Zr2Nb4Al3C3 (C2/c) by r2SCAN -> zirconium 4d density of states at the Fermi energy per eV per zirconium atom 0.52, niobium 4d density of states at the Fermi energy per eV per niobium atom 0.59, aluminum 3p density of states at the Fermi energy per eV per aluminum atom 0.13, carbon 2p density of states at the Fermi energy per eV per carbon atom 0.083
SrSeO3 (#11) by r2SCAN -> V/N 15.3 Å³ per atom; vs measured: volume = 15.29 Å³/atom (295 K, diffraction)
SrPtSnSi2 (I4mm) by r2SCAN -> real part ε_1 of the complex permittivity for 633 nm light 1.1, ε_2 at 633 nm 15
RbPaOBr4 (C2/m) by r2SCAN+rVV10 -> electron effective mass m_e* along the b direction 12 m_e
Mg3RhSn2 (#71) by r2SCAN -> spectral extent of optical hyperbolicity 0.00 eV, mean imaginary dielectric constant ε₂ due to interband transitions at wavelengths of 800 to 2500 nm 26
Y8PSe3S4 (#166) by r2SCAN -> plasma energy ħω_p 3.79 eV, root-mean-square Fermi velocity 5.54 ×10⁵ m/s, figure of merit ρ_0λ 21.0 ×10⁻¹⁶ Ω m², ω_p,min 3.58 eV, maximum plasma energy ħω_p 3.89 eV, resistivity–mean free path product along the best axis 19.9 ×10⁻¹⁶ Ω m²
Tl3Ho3PaS8 (R-3m) by HSE06 (remark: 4f levels left out) -> calculated min. direct gap 1.91 eV
AuIn3Sn (#12) by HSE06 -> calculated energy band gap 0.00 eV
TiNi2Ga2 (#59) by r2SCAN -> titanium 3d density of states at the Fermi energy per eV per titanium atom 0.70, nickel 3d density of states at the Fermi energy per eV per nickel atom 0.39, gallium 4s density of states at the Fermi energy per eV per gallium atom 0.019, gallium 4p density of states at the Fermi energy per eV per gallium atom 0.21
Sc2Ga3Al3 (Pmmm) by r2SCAN -> scandium 3d density of states at the Fermi energy per eV per scandium atom 0.52, gallium 4s density of states at the Fermi energy per eV per gallium atom 0.064, gallium 4p density of states at the Fermi energy per eV per gallium atom 0.17, aluminum 3p density of states at the Fermi energy per eV per aluminum atom 0.19
CsScGeCl6 (P312) by r2SCAN+rVV10 -> bulk modulus 16.7 GPa
PbFeIO6 (#149) by r2SCAN -> in-plane (ab) electron effective mass 3.7 m_e, conduction-band effective mass along c 9.0 m_e
ZnGeAs2 (#160) by r2SCAN -> Fermi-level density of states 0.12 per eV per atom
Ag2CuAsO4 (#1) by r2SCAN -> electron density-of-states effective mass 1.4 m_e, N_C (300 K) 4.2e+19 per cm³, splitting between the lowest and second-lowest conduction bands 3.58 eV, hole eff. mass 3.5 m_e, m*_DOS,h 5.6 m_e, N_v at 300 K 3.3e+20 per cm³
LaAu (Pnma) by r2SCAN -> reflection dip wavelength λ_dip 410 nm, reflectance at the dip 31 %
AcMn2PaO8 (#82) by r2SCAN+U -> maximum spin moment within an atomic sphere 3.25 μ_B